Simulation summary

## WMo2GeSi5 (space group Cm), -3.6% uniaxial strain along [010]
WC results
calculated band-gap energy: 0.00 eV

## face-centered cubic Ba
PBE+D3(BJ) results
compression modulus: 8 GPa
experimental value: Ba (Im-3m): bulk modulus 10 GPa

## ZnHgTe2 (space group #115), constrained to the CdHgTe2 lattice
DFT-PBEsol results
average distance from each atom to its closest neighbor: 2.785 Å
mean bond length between the Zn site and its 4 nearest neighbours: 2.747 Å

## TiSnS4 (space group #164)
rev-vdW-DF2 results
D_calc: 3.881 g cm⁻³
average distance from each atom to its closest neighbor: 2.508 Å
lattice constant a: 3.551 Å
lattice parameter c: 11.55 Å
mean bond length between the Ti site and its 6 nearest neighbours: 2.459 Å

## LiCo2Sn (space group #225)
DFT-PBEsol results
compression modulus: 143 GPa

## YTaO4 (space group P-4m2)
DFT (LDA) results
D_calc: 8.504 g cm⁻³
average distance from each atom to its closest neighbor: 2.078 Å
lattice constant a: 3.519 Å
lattice parameter c: 5.265 Å
mean bond length between the Y site and its 4 nearest neighbours: 2.151 Å
experimental value: YTaO4 (phase not stated): density 7.5 g/cm³ (Nb-activated phosphor)

## Sc3Ga2N5 (space group #139)
HSE03 results
calculated band-gap energy: 1.37 eV

## HfMoSe2Te2, sheet
DFT-PBE results
DOS within ~0.2 eV of E_F: 0.580 states/eV per atom

## Mo2S3Te (space group #44)
SevenNet-0+D3(BJ) (machine-learned potential) results
modulus of rigidity (Hill average): 16.73 GPa
E_Hill: 45.82 GPa
Hill-averaged Poisson ratio: 0.369

## Ba2SrIrO6 (space group #225), -1% axial strain in the [001] direction
DFT-PBEsol results
remark: not the ground state; doubtful
DOS within ~0.2 eV of E_F: 0.883 states/eV per atom
degree of spin polarisation around E_F: 27.27 %

## Al2B2N3As (space group Pmm2)
DFT-PBE results
DOS within ~0.2 eV of E_F: 0.162 states/eV per atom

## NiCuAl (space group #8), uniaxial strain ∥ [001]: +2.4%, transverse dimensions constant
DFT-PBE results
DOS within ~0.2 eV of E_F: 0.515 states/eV per atom
total energy per atom referenced to zero strain: 4.671 meV/atom
tension-positive uniaxial stress: 4.859 GPa

## CdHgSe2 (space group #156), -1.5% axial strain in the [1-100] direction
DFT-PBE results
volume: 30.2 Å3/atom

## NaTlSb2Se4 (space group C2/m)
HSE06@PBE results
calculated band-gap energy: 0.57 eV

## 2H-MoTe2 (space group P63/mmc), -1% biaxial strain in the (0001) plane
GW (G0W0 from PBE) results
calculated lowest direct band-gap energy E_dir: 1.381 eV
experimental value: unstrained MoTe2 (P63/mmc): smallest direct gap 1.06 eV (spectroscopic ellipsometry)

## Mg3Sb2P4 (space group #215)
MACE-MPA-0 (machine-learned potential) results
volume: 25.5 Å3/atom